Calculated properties

Q: What does r²SCANh give for ordered In0.125Al0.875N (Cm)?
A: The calculated electronic band gap is 4.55 eV.

Q: What does r²SCAN+rVV10 give for zinc-blende MgS?
A: The maximum directional lattice thermal conductivity at 300 K from the Boltzmann transport equation with r2SCAN is 41.91 W/(m·K).

Q: What does r²SCANh give for Al2Ca3O6 (I4/mmm)?
A: The static ε_r is 14.9.
In experiments on Al2Ca3O6 (Pa-3), the static permittivity is 14.5 (ceramic, microwave frequency, sintered at 1425 C).

Q: What does Boltzmann equation in r²SCAN give for As2Be2Ca (P-3m1)?
A: The wave-like tunneling fraction of the lattice thermal conductivity at 300 K from the Boltzmann transport equation with r2SCAN is 0.41 %, the κ_L,max/κ_L,min at 300 K (r2SCAN, BTE) is 1.97, the smallest principal value of the lattice thermal conductivity tensor at 300 K from the Boltzmann transport equation with r²SCAN is 15.76 W/(m·K), the average relative linewidth ⟨Γ/ω⟩ at 300 K from the r2SCAN phonon Boltzmann equation is 0.60 % and the avg. lattice thermal conductivity (LTC) at 300 K with the r2SCAN meta-GGA is 26.0 W/(m·K).

Task: estimate the r2SCAN result for Fe2O5Ti (Cmc2_1).
Answer: volume per atom 11.3 Å³ per atom
Measurements on Fe2O5Ti (C2/c) find a volume of 10.43 Å³/atom (diffraction).

Q: What does r²SCAN, from the Fermi surface give for CuRuY (Pnma)?
A: The average plasma frequency is 1.63 eV.

Task: estimate the r2SCAN result for GeRhSc (P-62m).
Answer: volume per atom 16.4 Å³ per atom

Q: What does r2SCAN give for Ce5Si3 (I4/mcm)?
A: The magnetization M is 0.86 μB per atom.

Task: estimate the r2SCAN result for B3MoY(111) surface (P2_1/m).
Answer: work function 3.68 eV

Q: What does linear response in r²SCAN give for AgCaIn4 (Cmcm)?
A: The electron-phonon coupling constant λ is 0.49.

Q: What does Boltzmann equation in r²SCAN give for ordered Mg0.25Zn0.75O (Cm)?
A: The wave-like tunneling fraction of the lattice thermal conductivity at 300 K from the Boltzmann transport equation with r2SCAN is 0.63 %, the κ_L,max/κ_L,min at 300 K (r2SCAN, BTE) is 1.22, the smallest principal value of the lattice thermal conductivity tensor at 300 K from the Boltzmann transport equation with r²SCAN is 26.29 W/(m·K), the average relative linewidth ⟨Γ/ω⟩ at 300 K from the r2SCAN phonon Boltzmann equation is 0.93 % and the avg. lattice thermal conductivity (LTC) at 300 K with the r2SCAN meta-GGA is 28.29 W/(m·K).

Q: What does HSE06 give for Bi4SiTe7 (P-3m1)?
A: The calculated minimum direct band gap is 0.97 eV.